Simulation summary

1. Cs$_{2}$HgPo (No. 225): r2SCAN+rVV10 shifted to the HSE06 gap refractive index in the long-wavelength limit 2.49, optical permittivity ε$_{opt}$ 6.18, refractive index n (λ = 589 nm) 3.07, threshold energy for direct absorption of 1 per micrometer 2.47 eV, calculated absorption onset energy minus bandgap 0.25 eV, threshold energy for direct absorption of 10 per micrometer 2.47 eV
2. Bi4(P2Se6)3 (P-1): r2SCAN+rVV10 volume 26.6 A^3/atom [measured: volume 26.32 Å³/atom (293 K, diffraction)]
3. Ba$_{8}$AsN$_{2}$ (No. 12): r2SCAN+rVV10 barium 5p occupation number per atom 6.0, occupied Ba 5p band centre relative to E$_{F}$ -14.20 eV, arsenic 4s occupation number per atom 1.9, occupied As 4s band centre relative to E$_{F}$ -9.68 eV, arsenic 4p occupation number per atom 4.8, occupied As 4p band centre relative to E$_{F}$ -1.81 eV
4. FeGeOS (No. 29): r2SCAN m$_{h}$* (∥ c) 9.3 m0, m$_{h}$* along a 19 m0, m$_{h}$* (∥ b) 32 m0
5. Ca4Mn2O7 (Cmce): r2SCAN+U largest spin magnetic moment in an atom-centered sphere 3.06 Bohr magnetons, energy difference E$_{non}$-AM − E$_{AM}$ between the most stable non-altermagnetic and altermagnetic orders -42 meV per magnetic atom
6. layered perovskite Li$_{2}$La$_{2}$Ti$_{3}$O$_{10}$: r2SCAN average atomic basin volume of lithium from Bader analysis 3.2 Å³, average atomic basin volume of lanthanum from Bader analysis 17.3 Å³, average atomic basin volume of titanium from Bader analysis 6.8 Å³, average atomic basin volume of oxygen from Bader analysis 13.4 Å³
7. titanium(III) oxide (No. 9): r2SCAN+U energy offset ΔE to the next same-spin valence band 0.17 eV
8. HfTaCo (No. 69): r2SCAN electric field gradient V$_{zz}$ at Hf -25.6 ×10²¹ V/m², EFG asymmetry parameter η at the Hf site 0.95, magnitude of the Hf quadrupole coupling constant 2086 MHz, highest pure quadrupole resonance frequency of hafnium 403 MHz, electric field gradient V$_{zz}$ at Ta 8.10 ×10²¹ V/m², EFG asymmetry parameter η at the Ta site 0.29